First-principles data

Compound, Space group, Method, Volume per atom [Å³ per atom], measured
Zr3TiO8 (zirconium titanium oxide), No. 215, r²SCAN, 10.9, -
Sr2Hf3O8 (strontium hafnium oxide), No. 12, HSE, 13.7, -
Ca3Al2P4, C2/c, r²SCAN+rVV10, 22.1, -
Ba2InPb intermetallic, No. 38, r²SCAN+rVV10, 40.8, -
Li2CdGeO4, No. 31, r²SCAN+rVV10, 11.4, volume = 11.65 Å³/atom (diffraction)
Pb3Bi2Po2S4, No. 166, r²SCAN+rVV10, 29.2, -
TaNbMo intermetallic, No. 42, r²SCAN+rVV10, 17.0, -
KGdS2 (potassium gadolinium sulfide), No. 166, r²SCAN, 26.5, "volume = 26.20 Å³/atom (303 K, diffraction)"
Ag3O, P-31m, r²SCAN, 15.2, volume = 15.16 Å³/atom (diffraction)
SrCu2As2, I4/mmm, GGA-PBEsol, 18.4, -
Li2AgGa2 intermetallic, No. 166, r²SCAN, 15.4, -
ZnGeAsP, No. 24, r²SCAN+rVV10, 20.9, -
MgHfO3 (magnesium hafnate), No. 161, r²SCAN, 11.4, -
Y6In2O (yttrium indium oxide), No. 225, r²SCAN+rVV10, 25.0, -
Sr3Co(CN)3, P63/m, r²SCAN, 17.6, -
natroxalate (sodium ethanedioate), -, r²SCAN, 11.6, "volume = 11.92 Å³/atom (295 K, diffraction)"